GGA-PBEsol gives monoclinic HfTi (C2, monoclinic) a shortest Ti nearest-neighbor distance of 2.802 Å.
Experimentally, ZrN (Fm-3m) has a Debye temperature of 515 K (B1, calorimetric, computed per mole of metal atoms only, low-temperature specific heat), a C11 of 471 GPa (295 K, neutron scattering), a C12 of 88 GPa (rock salt) and a C44 of 138 GPa (rock salt). GGA-PBEsol gives rock-salt ZrN (Fm-3m) a Debye temperature from elastic constants of 678.1 K, a stiffness matrix element C11 of 481.1 GPa, a stiffness matrix element C12 of 218.5 GPa, a stiffness matrix element C13 of 110.5 GPa, a stiffness matrix element C33 of 585.5 GPa and a stiffness matrix element C44 of 119.2 GPa.
GGA-PBE predicts that PbSi5C6 (P3m1) has a formation enthalpy of 0.17 eV atom⁻¹.
MACE-MPA-0 (machine-learned potential) gives CdTiO2Te (P4/mmm) a formation enthalpy of -1.52 eV atom⁻¹.